DFT results

Experimentally, InN (F-43m) has a highest zone-centre phonon of 457 cm⁻¹ (film, Raman scattering). DFT (PBEsol) gives wurtzite indium mononitride (biaxial ε∥ = -1%, (112̄0) plane) (remark: without LO-TO splitting) a maximum zone-center phonon frequency (no LO-TO splitting) of 568 cm⁻¹. optB88-vdW predicts that ScBN₂ [Pmm2, orthorhombic] (keeping the AlBN₂ lattice) has an electronic DOS in a window of about ±0.4 eV centered on the Fermi energy of 0.104 states/eV per atom. r2SCAN meta-GGA predicts that ScGaO3 [Pm-3m] has an electronic DOS in a window of about ±0.2 eV centered on the Fermi energy of 0.836 states/eV per atom, a Voigt–Reuss–Hill shear modulus of 21.75 GPa, a Hill Young's modulus EH of 61.57 GPa, a stiffness matrix element C11 of 238.6 GPa, a stiffness matrix element C12 of 62.70 GPa and a stiffness matrix element C44 of 3.75 GPa. r2SCAN meta-GGA gives InAlPAs [R3m, rhombohedral] (biaxial ε∥ = +3%, (0001) plane) an atomic volume of 25.3 Å³/atom.